Calculated properties

PET-OMAD-S (machine-learned potential) predicts that TlNaSb$_2$Te$_4$ (C2/m, No. 12) has a bulk modulus B of 32 GPa.
MACE-MPA-0 (machine-learned potential) gives Co$_{11}$Nb$_5$ (P4mm, No. 99) a bulk modulus B of 209 GPa.
DFT (PBE) predicts that SnTiSi$_2$O$_8$ (Immm, No. 71) has a bulk modulus B of 220 GPa.
MACE-MPA-0 (machine-learned potential) predicts that CuPt$_2$Co (P2/m, No. 10) has a bulk modulus B of 212 GPa.
SevenNet-0 (machine-learned potential) predicts that HfGeO$_4$ (Cmmm, No. 65) has a bulk modulus B of 206 GPa. In experiments on HfGeO4 (I41/a), the bulk modulus is 242 GPa (high-pressure angle-dispersive powder X-ray diffraction).
DFT (PBEsol) gives Al$_2$InGaN$_4$ (P4/mmm, No. 123) a bulk modulus B of 221 GPa.
PET-OMat-S (machine-learned potential) gives Pb$_2$CGe (P$\bar{4}$m2, No. 115) a bulk modulus B of 54 GPa.
DFT (PBEsol) predicts that TiSnPb$_2$O$_6$ (P4mm, No. 99) has a bulk modulus B of 121 GPa.